Simulation summary

[r²SCAN+D3(BJ)] HfSeTe (P3m1), sheet, 1 layer: ΔHf = -1.18 eV atom⁻¹
[DFT-PBEsol] Ni1 O1 (R-3m, No. 166), copper substitutional on nickel, 1 out of 14: M_tot per cell = 1 μ_B, largest single-site spin moment (m_max) = 1.258 μ_B
[DFT-PBEsol] N5 Sc3 Y2 (Immm, No. 71): bulk modulus B = 192 GPa
[SevenNet-l3i5 (machine-learned potential)] Ag6 Cu8 Ni1 Pt1 (Pm, No. 6): bulk modulus B = 124 GPa
[DFT-PBEsol] Al1 Ge1 Sr1, (11-20) slab, film thickness ~11 Å, plane indexed on the ordered lattice, Cu replacing the outermost Al atoms: workfunction = 3.42 eV
[DFT-PBEsol] Ge1 N2 O1 Si1 (Cm, No. 8), (010) surface, 8.9 Å thick film: electron affinity χ = 4.62 eV
[DFT-r2SCAN] Si2 W1 Zr1 (Pmc21, No. 26), (010) surface, 14.9 Å thick film: surface energy per unit area = 1.89 J m⁻²
[DFT-PBE] Ga1 O3 Sc1 (Pnma, No. 62), (100) surface, 10.8 Å thick film: electron affinity χ = 3.76 eV
[PW91] Ge1 O4 Si1 (C2221, No. 20) (remark: doubtful: it includes the strain energy of another functional's geometry): ΔHf = -2.27 eV atom⁻¹
[DFT-PBE] Al2 Ga1 Ti3 (P2/m, No. 10), (001) surface, 13.9 Å thick film: density of states N(E) averaged over approximately EF ± 0.2 eV = 1.095 states/eV per atom
[SevenNet-l3i5 (machine-learned potential)] SiO2 (Cc): ΔHf = -2.80 eV atom⁻¹; vs measured: formation enthalpy = -907.4 kJ/mol (298.15 K, assessed thermochemical data)
[rSCAN] Br1 Cr1 S1 (Pmmn, No. 59), two-dimensional crystal, 2-layer: net magnetic moment μ = 1.00 μ_B/atom
[GFN1-xTB (tight binding)] Bi2 Se1 Te1 (P3m1, No. 156): bulk modulus B = 63 GPa
[rev-vdW-DF2] Ir1 Si1 Ta1 (Pnma, No. 62), (010) surface, 7.6 Å thick film: workfunction = 5.10 eV
[HSE06@PBE] rutile GeO2 (P42/mnm, No. 136), (110) surface, 9.5 Å thick film: electron affinity χ = 6.24 eV
[DFT-r2SCAN] C1 In1 Mg1 Zr1 (P-6m2, No. 187), neutral magnesium-on-indium antisite (next to 6 In and 6 Zr), cell size N_atoms = 32: average displacement of first-nearest-neighbor atoms away from the defect site = 0.013 Å, largest displacement of a host atom = 0.033 Å
[DFT-PBE] Hf2CSn MAX phase (P63/mmc): cell parameter a = 3.341 Å, unit cell dimension c = 14.49 Å; vs measured: a = 3.32, c = 14.388 Å
[DFT-PBEsol] PdAu (R-3m), Ag substituting for Au, under -0.5% of biaxial strain in the (0001) plane ({111} on the underlying cubic axes), 1 in 16: cell parameter a = 2.818 Å, unit cell dimension c = 13.70 Å, average distance from the impurity site to the 12 nearest atoms = 2.806 Å, change in cell volume per atom = -0.050 %
[DFT-PBEsol] zinc-blende AlAs (F-43m): atomic volume = 23.0 Å3/atom; vs measured: volume = 22.67 Å³/atom (diffraction)
[DFT-PBE] In1 Sb3 Se2 Te4 (Cm, No. 8), (010) surface, 8.4 Å thick film: electron affinity χ = 4.13 eV
[DFT-PBE] Hf1 Si2 Zr1 (Pmc21, No. 26): density of states N(E) averaged over approximately EF ± 0.2 eV = 0.235 states/eV per atom
[HSE06@PBE] wurtzite AlN (P63mc), (10-10) surface, 5.4 Å film: ionization energy = 6.61 eV; vs measured: AlN (P63mc): ionisation energy = 9.5 eV (air-exposed epitaxial film, unchanged after sputter and anneal, synchrotron ARUPS)
[HSE06@PBE] γ-InSe, two-dimensional crystal, 2-layer: computed smallest direct gap = 1.678 eV; vs measured: bulk InSe (rhombohedral, R3m): smallest direct gap = 1.35 eV
[r²SCAN+D3(BJ)] BiSbTe3 (C2/m), sheet, 2 layers: ⟨dNN⟩ = 3.040 Å, height difference Δz between the highest and lowest atoms = 17.95 Å, mean spacing of neighbouring layers = 10.46 Å
[PBE+D3(BJ)] beta-SiC, (110) surface, d_slab = 9.2 Å, hydrogen termination: electron affinity χ = 3.10 eV
[DFT-PBEsol] Al1 Ga1 O3 (R32, No. 155), phosphorus substitutional on oxygen (site 1 of 2), 1 out of 24: cell parameter a = 4.987 Å, unit cell dimension c = 13.34 Å, average distance from the impurity site to the 4 nearest atoms = 2.227 Å, change in cell volume per atom = 4.591 %
[DFT-PBE] Bi1 Pt1 Te1 (P213, No. 198), (001) surface, 10.2 Å thick film: workfunction = 4.26 eV
[DFT-PBEsol] S5 Ta2 (Pmmn, No. 59) (remark: doubtful): cell parameter a = 4.575 Å, length of lattice vector b = 14.59 Å, unit cell dimension c = 5.578 Å
[DFT-r2SCAN] cubic CeO2, (111) surface, 6.3 Å thick film: electron affinity χ = 4.42 eV; vs measured: CeO2 (Fm-3m): electron affinity = 4 eV (from conduction band minimum versus vacuum)
[SevenNet-0+D3(BJ) (machine-learned potential)] MoSSe (P-1), Sn substituting for Mo (site 1 of 2), 1 in 8: substitution energy = 2.93 eV
[EAM (force field)] α-Al, (001) surface, 22.2 Å thick film: surface energy per unit area = 0.94 J m⁻²; vs measured: Al (fcc, Fm-3m): mean surface energy = 1.14 J/m²
[DFT-r2SCAN] violarite (FeNi2S4) (Fd-3m): density of states N(E) averaged over approximately EF ± 0.4 eV = 0.515 states/eV per atom